Calculated properties

## HfPd2NiGe2 (#115)
r²SCAN results
volumetric mass density: 10.24 g/cc
mean distance to the closest neighbouring atom: 2.604 angstrom
lattice parameter a: 3.811 angstrom
lattice parameter c: 6.647 angstrom
Hf-site bond length averaged over the 12 nearest neighbours: 2.761 angstrom

## YInCO (#186)
SevenNet-l3i5 (machine-learned potential) results
GH: 49.91 GPa
Hill-averaged Young's modulus: 130.2 GPa
C11: 195.9 GPa
C12: 79.67 GPa
C13: 65.78 GPa
C33: 182.8 GPa

## Ag2SnCl6 (#148)
rev-vdW-DF2 results
computed minimum direct energy gap: 1.624 eV

## antiperovskite Mn4N (#221)
HSE results
net magnetic moment μ: 3.05 Bohr magnetons per atom
measured: saturation moment per atom 0.2 μB

## Pb4CGe3 (P3m1)
r²SCAN results
volumetric mass density: 7.954 g/cc
mean distance to the closest neighbouring atom: 2.504 angstrom
lattice parameter a: 3.837 angstrom
lattice parameter c: 17.33 angstrom
average distance from the Pb site to the atoms in its nearest-neighbour shell: 2.883 angstrom

## K2NaGeOF5 (#107)
MACE-MPA-0+D3(BJ) (machine-learned potential) results
cell volume per atom: 14.4 Å^3/atom

## Rb2CuCl3 (#139)
SCAN results
mh* (harmonic average over directions): 2.571 m_0

## Pb2ZnO2Cl2 (#12)
rev-vdW-DF2 results
cell volume per atom: 20.2 Å^3/atom

## Ni5GeSi (#123)
GGA-PBEsol results
cell volume per atom: 11.4 Å^3/atom

## TaRuNiSi3 (#160)
PBEsol+DMFT results
largest persistent d-electron local moment in the paramagnet: 0.049 μ_B
max. d-shell μ_inst: 1.396 μ_B
effective mass enhancement: 1.052

## cubic perovskite RbPbCl3 (Pm-3m)
r2SCAN+SOC results
structural energy difference relative to the R-3c form: 33.09 meV/atom

## trirutile-type MnSb2O6
TM results
remark: not the ground state
DOS near EF (about ±0.4 eV): 0.145 states/eV per atom
spin polarisation near the Fermi level: 80.33 %
maximum site-projected spin moment: 4.337 μ_B
measured: MnSb2O6 (P321): ordered moment 4.6 μB (for Mn, at 2.6 K, by neutron diffraction, on a powder)